MACE-MPA-0 (machine-learned potential) run on Y₃Ag₂ (P4/mbm) finished: volume = 26.5 Å³/atom
PET-MAD-S 1.6 (machine-learned potential) run on ordered InSe₀.₁₂₅S₀.₈₇₅ (Cm) finished: energy of formation = -0.71 eV/atom
PET-OMat-S (machine-learned potential) run on Pt₉GaSn₂ (P3̄m1) finished: shear modulus (Hill average) = 55.94 GPa, Young's modulus (Hill average) = 153.3 GPa, highest zone-centre vibration of the computed cell = 177.1 cm⁻¹, energy of mixing from Pt3Ga and Pt3Sn in the Pm-3m structure = -0.566 meV/atom, Poisson's ratio (Hill average) = 0.370, longitudinal speed of sound in a polycrystal = 3.929 km/s
LDA run on 1T-SnSe2 (P-3m1), sheet, 1 layer finished: calculated band gap = 0.63 eV; vs lab value: bulk SnSe2 (1T layered hexagonal (trigonal), P-3m1): band gap = 1.21 eV (77.6 K, scanning tunneling spectroscopy)
PBEsol run on MoP (P3m1), substitutional tellurium on the phosphorus site, -0.8% (0001) epitaxial strain, dopant fraction 1/18 finished: density of states within about 0.4 eV of the Fermi level = 0.380 states/eV per atom
HSE06@PBE run on PtSSe, 2D sheet (remark: doubtful: the k-points may have missed a band edge, or a crossing of bands) finished: ionization energy = 6.82 eV
PET-OMat-S (machine-learned potential) run on InBNP(112̄0) (R3m), 5.1 Å thick film finished: surface energy = 0.93 J/m2
PBE+D3(BJ) run on BiInSe3, sheet finished: electron affinity = 5.14 eV
PET-OMat-S (machine-learned potential) run on ordered HfSn₀.₅Si₀.₅O₄ (I4̄m2), neutral tin-on-hafnium antisite defect (8-fold site), pure-element reservoirs, 24-atom supercell finished: defect formation energy = 6.65 eV
r2SCAN run on L12 LuPd₃ (remark: doubtful) finished: density of states within about 0.4 eV of the Fermi level = 0.445 states/eV per atom
PBEsol run on FeGa₃(001) (P4₂/mnm), 13.0 Å thick film finished: surface energy = 1.94 J/m2
PBE run on ordered AlAs₀.₅P₀.₅ (P2₁/m) finished: density = 2.889 g/cm³, mean distance to the nearest neighbour = 2.391 Å, lattice constant a = 6.887 Å, lattice constant b = 3.975 Å, lattice constant c = 7.093 Å, β of the conventional cell = 108.9 °
PBE run on B2 RuAl(110) (Pm3̄m), 10.5 Å thick film (remark: doubtful: it includes the strain energy of another functional's geometry) finished: surface energy = 2.24 J/m2
PBE+D4 run on SrAl₂Si₂ (P3̄m1), neutral nitrogen interstitial, simulation box of 45 atoms finished: density of states within about 0.4 eV of the Fermi level = 0.163 states/eV per atom
PBE+D3(BJ) run on ZrSSe (P3̄m1), 2D sheet, 4-layer finished: electron affinity = 5.81 eV
LDA run on SnPtSe₄ (P2/m) (remark: doubtful: it includes the strain energy of another functional's geometry) finished: energy of formation = -0.40 eV/atom
PBEsol run on MoP₂ (Cmc2₁) finished: energy of formation = -0.64 eV/atom
LAK run on lautite (CuAsS) (Pnma), Zn substituting for Cu, 25% Zn finished: density of states within about 0.4 eV of the Fermi level = 0.095 states/eV per atom
r2SCAN run on Al₆WO₁₂ (R3̄) (remark: doubtful) finished: hole mass (harmonic mean over directions) = 0.996 m_e
LDA run on ordered Ga₀.₅Al₀.₅As₀.₅Sb₀.₅ (R3m) (remark: without LO-TO splitting) finished: top optical phonon = 329 cm-1
Stillinger-Weber (force field) run on Cd₃SeS₂(110) (Cmc2₁), 12.6 Å thick film finished: surface energy = 0.86 J/m2
PBE run on GaBP₂ (P4̄m2), substitutional cadmium on the gallium site, 25% Cd-doped finished: lattice constant a = 3.478 Å, lattice constant c = 5.380 Å, mean distance from the doped site to its 4 nearest neighbours = 2.420 Å, change in volume per atom = 2.281 %
SevenNet-0 (machine-learned potential) run on Pt (Fm-3m) finished: volume = 15.8 Å³/atom; vs lab value: volume = 15.09 Å³/atom (diffraction)
HSE06 run on In3P2Sb (Imm2), (010) surface, 6.4 Å film finished: ionization energy = 4.91 eV
PBEsol run on InGaAlP₃ (C2), substitutional silicon on the gallium site (site 1 of 2), sublattice concentration 1/6 finished: calculated widest gap near the Fermi level = 1.342 eV, calculated gap between filled and empty levels = 0.000 eV
PBE run on Sn₂PbSi₅ (Cm), substitutional bismuth on the lead site, sublattice concentration 1/4 finished: density of states within about 0.4 eV of the Fermi level = 0.167 states/eV per atom
RPBE run on Ti₂CO(112̄0) (R3̄m), 7.5 Å thick film (remark: doubtful: it includes the strain energy of another functional's geometry) finished: surface energy = 2.58 J/m2
r2SCAN+rVV10 run on Fe₂CoNi(010) (Cm), 5.0 Å thick film finished: work function = 4.34 eV
MACE-MPA-0 (machine-learned potential) run on ordered GeSe₀.₇₅S₀.₂₅, 2D sheet (remark: doubtful: it relaxed to a cell whose proportions differ from the given one's by over 8%) finished: energy of formation = -0.22 eV/atom
revPBE run on SnTe₂, 2D sheet finished: work function = 5.06 eV
PBE+D3(BJ) run on BiSbSe₃ (R3m) finished: volume = 27.2 Å³/atom
PBEsol run on TaC, thin film exposing the (112̄0) face, around 11 Å in thickness finished: work function = 4.12 eV